La3Mg3Ni2Rh (P-62m)
functional: r2SCAN
shear modulus μ: 18 GPa
modulus of elasticity: 49 GPa

C15 RbBi2
functional: r2SCAN+rVV10
cell volume per atom: 36 Å^3/atom

La2Ti2Sn2C (I4/mmm)
functional: r2SCAN
E_f: -0.8 eV/atom

NaLa3GeS3 (I4132)
functional: r2SCAN
volumetric mass density: 4.63 g cm⁻³
energy relative to the most stable decomposition products: 17 meV atom⁻¹
atomisation energy per atom: 5.13 eV/atom

Mo2GaN (10-11) surface (P63/mmc)
functional: PBEsol
work function: 4.7 eV

Hf3Zr6N (Cmc21)
functional: r2SCAN
E_f: -0.4 eV/atom

Li4Mg5Ta2O12 (F222)
functional: r2SCAN
cell volume per atom: 10 Å^3/atom

AgCu3I4 (Pmn21), (110) surface
functional: r2SCAN
surface energy γ: 0.1 J/m^2

CuZnRhO3 (R3m)
functional: HSE06
E_f: -1.0 eV/atom

antiferroelectric lead(II) zirconate (120) surface
functional: r2SCAN
surface energy γ: 0.8 J/m^2

CdI2-type titanium(IV) telluride
functional: rev-vdW-DF2
cell volume per atom: 27 Å^3/atom
observed: volume = 26.76 Å³/atom (diffraction)

V8GeSi9As6 (Pmm2)
functional: r2SCAN
cell volume per atom: 14 Å^3/atom